Computed values

orthorhombic Ta6Te3S (Amm2), -2% [010] uniaxial strain
functional: HSE06+D3(BJ)
V/N: 19.6 Å^3/atom

orthorhombic Sn3HgSeTe3 (Amm2)
functional: PET-MAD-S 1.6 (machine-learned potential)
V/N: 32.0 Å^3/atom

cubic Hf3TaC (Pm-3m)
functional: HISS
V/N: 18.2 Å^3/atom

triclinic PdSe2Br6 (P-1), 3 GPa
functional: r2SCAN+D3(BJ)
V/N: 26.3 Å^3/atom

Mg3AlN3 (P4/mmm)
functional: SevenNet-0 (machine-learned potential)
V/N: 11.7 Å^3/atom

TiNb3C3 (R3m)
functional: MACE-MPA-0 (machine-learned potential)
V/N: 12.3 Å^3/atom

cubic MnGa (P213)
functional: DFT (PBEsol)
V/N: 13.0 Å^3/atom

Sc3As2 (R-3m)
functional: HISS
V/N: 22.3 Å^3/atom
experiment: Sc3As2 (Pnma): volume = 20.49 Å³/atom (diffraction)

TiPdCuAu (I-4m2)
functional: SevenNet-0 (machine-learned potential)
V/N: 15.3 Å^3/atom

rhombohedral LiIrBi2O6 (R3), ε_biax = -2.4% in the (11-20) plane
functional: PET-OMat-S (machine-learned potential)
V/N: 12.8 Å^3/atom

titanite-type CaGe2O5 (C2/c), -1% [010] uniaxial strain
functional: DFT (PBEsol)
V/N: 11.4 Å^3/atom
experiment: unstrained CaGe2O5 (P1): volume = 11.28 Å³/atom (diffraction)

monoclinic YSc2AlN4 (Pm)
functional: DFT (PBEsol)
V/N: 13.4 Å^3/atom

cubic V2WRu (Fm-3m), 3 GPa
functional: SevenNet-0 (machine-learned potential)
V/N: 14.0 Å^3/atom

orthorhombic Ca2NiPtGa (Imm2), 6 GPa
functional: MACE-MPA-0 (machine-learned potential)
V/N: 19.0 Å^3/atom

trigonal Zr2SSeTe2 (P3m1)
functional: vdW-DF3-opt2
V/N: 26.8 Å^3/atom

InBiO4 (Cmmm), -0.75% biaxial strain in the (001) plane
functional: SevenNet-l3i5 (machine-learned potential)
V/N: 13.8 Å^3/atom

orthorhombic Mg2Rh3In (Cmmm), -2.25% [100] uniaxial strain
functional: PET-OMat-S (machine-learned potential)
V/N: 15.7 Å^3/atom

trigonal B2Al4P5As (P3m1), ε_biax = -0.75% in the (0001) plane
functional: AM05
V/N: 17.6 Å^3/atom

monoclinic SnGe2Se6 (C2/c)
functional: MACE-MPA-0+D3(BJ) (machine-learned potential)
V/N: 27.1 Å^3/atom

PtCu2 (C2/m)
functional: SevenNet-0 (machine-learned potential)
V/N: 13.2 Å^3/atom

cubic ZnLa3O (Pm-3m)
functional: SevenNet-l3i5 (machine-learned potential)
V/N: 26.3 Å^3/atom

monoclinic CdHgBi2As2 (Pm)
functional: optB86b-vdW
V/N: 27.2 Å^3/atom

tetragonal Ge4As3P (I4mm)
functional: DFT (PBEsol)
V/N: 19.3 Å^3/atom

monoclinic LaCN2Cl (P21/m)
functional: DFT-LDA
V/N: 15.2 Å^3/atom
experiment: volume = 15.92 Å³/atom (diffraction)

TaSiCSn (R3m)
functional: PET-OMat-S (machine-learned potential)
V/N: 17.6 Å^3/atom

In3GaPSb3 (Pm)
functional: HSE06 hybrid DFT
V/N: 31.0 Å^3/atom

InGaAl2N4 (Amm2), -1% biaxial strain in the (001) plane
functional: MACE-MPA-0 (machine-learned potential)
V/N: 12.0 Å^3/atom

rhombohedral Mg2Zn3S4Te (R3m)
functional: DFT (PBEsol)
V/N: 22.2 Å^3/atom

FeZn5 (R32)
functional: DFT (PBEsol)
remark: not the ground state
V/N: 13.0 Å^3/atom

HfTaCN (Pmma)
functional: DFT (PBEsol)
V/N: 11.2 Å^3/atom

orthorhombic Ir3Ru (Imm2)
functional: r2SCAN meta-GGA
V/N: 14.1 Å^3/atom

rhombohedral MgSc2SnO6 (R3), 4 GPa
functional: SCAN+rVV10
V/N: 11.2 Å^3/atom